Calculated properties

Crystal, Space group, System, Method, Remark, Result, lab value
rhombohedral Hf2C (11-20) surface, "R-3m, rhombohedral", film 4.9 angstroms in thickness, WC, -, vacuum work function 2.93 eV, -
cubic Cs2CrF6 (110) surface, "Fm-3m, cubic", film 9.4 angstroms in thickness, N12-SX, -, calculated energy band gap 2.97 eV, -
orthorhombic CdHg2S3 (100) surface, "Imm2, orthorhombic", film 12.4 angstroms in thickness, r²SCAN, -, ionization potential 5.93 eV, -
monoclinic CsGaSe2, "C2, monoclinic", "V_Se× (4-fold site), vs. pure elements, 32 atoms/cell", AM05, doubtful: it includes the strain energy of another functional's geometry, formation energy 2.28 eV, -
GdTe3, -, "Se substituting for Te (6-fold site) in a sheet, 1 in 24", r²SCAN, doubtful, spin polarization near the Fermi level 2.12 %, -
rhombohedral KLiTlSb (11-20) surface, "R3m, rhombohedral", film 7.1 angstroms in thickness, r²SCAN, -, electron affinity χ 3.14 eV, -
triclinic ordered Y2Mg3Si0.5Ge1.5, "P1, triclinic", -, r²SCAN, -, D_calc 3.943 g/cm3; average nearest-neighbor distance ⟨dNN⟩ 2.755 Å; length of lattice vector a 5.704 Å; unit-cell edge length b 8.242 Å; c 8.244 Å; average Si nearest-neighbor distance 2.482 Å, -
orthorhombic ScCu2AlGa2, "Cccm, orthorhombic", -, PET-OMat-S (machine-learned potential), -, E_f -0.29 eV atom⁻¹, -
tetragonal Hf2FeIn (110) surface, "P4/mmm, tetragonal", film 10.7 angstroms in thickness, MACE-MPA-0 (machine-learned potential), -, surface energy 1.38 J/m2, -
monoclinic V10Mo, "C2/m, monoclinic", -, r²SCAN, -, minimum distance between any two atoms 2.492 Å, -
trigonal Hf6CoP2, "P31m, trigonal", "Nb_Hf (14-fold site), 1/18 substitution", r²SCAN, -, electronic density of states near the Fermi level (within about 0.4 eV) 0.635 states/eV per atom, -
orthorhombic nickel bismuthide (100) surface, "Cmcm, orthorhombic", film 5.5 angstroms in thickness, LDA, -, vacuum work function 4.44 eV, -
monoclinic La6SiP2S3, "C2/m, monoclinic", "Si_i×, vs. pure elements, 36 atoms/cell", PBEsol, doubtful: it relaxed to a cell whose proportions differ from the given one's by over 8%, formation energy 0.99 eV, -
monoclinic HfSTe, "P2/m, monoclinic", "ultrathin sheet, 1L", r2SCAN+D3(BJ), -, cleaving energy 0.34 J/m2, -
cubic Ga3BN4, "P-43m, cubic", -, PBEsol+D3, -, calculated energy band gap 2.38 eV, -
tetragonal Pd3Te, "I-4, tetragonal", -, MACE-MPA-0 (machine-learned potential), -, lowest q = 0 optical phonon frequency ν_opt (minus sign if imaginary) 28.02 1/cm, -
Sr2Pt3InGe4, P-4m2, "neutral Pt vacancy (5-fold site), 30-atom cell", AM05, -, electronic density of states near the Fermi level (within about 0.4 eV) 0.417 states/eV per atom, -
tetragonal YRh2B2C, "I4/mmm, tetragonal", -, r²SCAN, -, V/N 12.2 Å3/atom, -
orthorhombic Au4Si, "C2221, orthorhombic", -, r²SCAN, -, V/N 18.3 Å3/atom, -
monoclinic MnFePdNi, "Cm, monoclinic", "Ni_Pd×, 32-atom simulation cell", PBEsol, -, average nearest-neighbor outward relaxation at the defect site -0.034 Å; maximum host-atom displacement 0.043 Å, -
orthorhombic diantimony triselenide, "Pnma, orthorhombic", -, PET-OMAD-S+D3(BJ) (machine-learned potential), -, V/N 24.6 Å3/atom, volume = 27.09 Å³/atom (diffraction)
CuCd6InO8, P-42m, "neutral Cd vacancy (site 3 of 3), 32-atom cell, from the pure elements", PBEsol, doubtful: it relaxed to a cell whose proportions differ from the given one's by over 8%, formation energy 2.70 eV, -
tetragonal ordered In0.6Al0.4Sb (100) surface, "I-4m2, tetragonal", film 6.8 angstroms in thickness, r²SCAN, -, electron affinity χ 4.57 eV, -
tetragonal FeNi5 (110) surface, "P4/mmm, tetragonal", film 10.4 angstroms in thickness, PBEsol, -, electronic density of states near the Fermi level (within about 0.2 eV) 1.298 states/eV per atom; spin polarization near the Fermi level -75.76 %; max. atomic spin moment ms 3.020 Bohr magnetons, -